r2SCAN meta-GGA predicts that brannerite-type ZnV₂O₆ (space group C2/m) (under uniaxial strain of -3.6% in the [010] direction) has a calculated band gap of 2.66 eV. In the lab, unstrained ZnV2O6 (C2/m) shows a band gap of 2.09 eV (powder, diffuse reflectance).
PET-OMat-S (machine-learned potential) gives Ni3 O6 Se1 (space group R3) (remark: not the ground state) a volume of 10.1 Å³ per atom.